Computed values

the Th-Fe-Al compound ThFe$_4$Al$_8$ (space group I4/mmm) (+1.5% uniaxial strain parallel to [110]) was studied in MACE-MPA-0 (machine-learned potential), where its cell volume per atom equals 15.1 Å³/atom.

W$_3$HfS$_8$ (tungsten hafnium sulfide) (space group P$\bar{6}$m2) was studied in r²SCAN+rVV10, where its density of states N(E) averaged over approximately E$_F$ ± 0.4 eV equals 0.090 states/eV per atom.

Nb$_2$CN (space group R$\bar{3}$m) (ε$_{biax}$ = -1.5% in the (10$\bar{1}$0) plane) was studied in GGA-PBE, where its density of states N(E) averaged over approximately E$_F$ ± 0.2 eV equals 0.318 states/eV per atom and its mean Fermi speed equals 7.294 10⁵ m/s.

Within GGA-PBEsol, paraelectric LiNbO$_3$ (space group R$\bar{3}$c) (pressure: 8 GPa) (remark: doubtful) is found to have a hole effective mass (harmonic mean over directions) of 0.815 m₀.

the Ni-Mn-Ga compound Ni$_2$MnGa (space group Fm$\bar{3}$m) (-1.5% uniaxial strain parallel to [111]) was studied in SevenNet-0 (machine-learned potential), where its strain energy per atom equals 1.628 meV atom⁻¹ and its uniaxial tensile stress (negative in compression) equals -2.961 GPa.

Within GGA-PBE, a nanosheet of Cu$_2$MnBr$_6$ (copper manganese bromide) (strained +1.5% along both in-plane axes) is found to have an ionisation energy of 6.09 eV.

Ga$_2$Al$_2$SnO$_8$ (gallium aluminum tin oxide) (space group C2/m) was studied in MACE-MPA-0 (machine-learned potential) (remark: without LO-TO splitting), where its highest optical phonon frequency at Γ equals 783 1/cm.

ordered KCl$_{0.75}$Br$_{0.25}$ (space group R$\bar{3}$m) (ε$_{biax}$ = +3% in the (0001) plane) was studied in WC, where its m$_e$* equals 0.43 m₀.

GaAl5P3As3 (space group P3m1) was studied in PET-OMat-S (machine-learned potential), where its stiffness matrix element C44 equals 36.21 GPa, its Poisson's ratio (Voigt–Reuss–Hill average) equals 0.255, its Vickers hardness predicted by an empirical model equals 6.452 GPa, its longitudinal acoustic velocity (polycrystalline average) equals 6.318 km s⁻¹, its aggregate shear-wave velocity V$_S$ equals 3.622 km s⁻¹ and its Debye characteristic temperature from elastic data equals 426.3 K.

Within PBEsol+D3(BJ), ordered In$_{0.5}$Ga$_{0.5}$Se (space group R3m) is found to have a hole effective mass (harmonic mean over directions) of 0.101 m₀, a G$_{VRH}$ of 20.99 GPa, an aggregate Young's modulus Y (VRH) of 52.84 GPa, a stiffness matrix element C11 of 81.19 GPa and a stiffness matrix element C12 of 25.83 GPa.

rock-salt AgCl (space group Fm$\bar{3}$m) was studied in PET-OMAD-S (machine-learned potential), where its cell volume per atom equals 20.2 Å³/atom. Experimentally, it has a volume of 21.33 Å³/atom (diffraction).

WS$_2$ (tungsten sulfide) (space group P6$_3$/mmc) (ε$_{biax}$ = +1.2% in the (0001) plane) was studied in r²SCAN, where its calculated VBM–CBM gap equals 0.96 eV. Experiment gives unstrained WS2 (P63/mmc) a band gap of 1.35 eV (indirect).